Computed values

| crystal | symmetry | method | result | lab value |
|---|---|---|---|---|
| hcp cadmium | #194 | vdW-DF-cx | volume 21 Å³ per atom | volume 21.59 Å³/atom (diffraction) |
| CeB₆ (cerium hexaboride) | #221 | rVV10 | elastic constant C33 481 GPa; elastic constant C44 73.2 GPa; elastic constant C66 73.2 GPa | C44 81 GPa (single crystal, 200 K, ultrasonic) |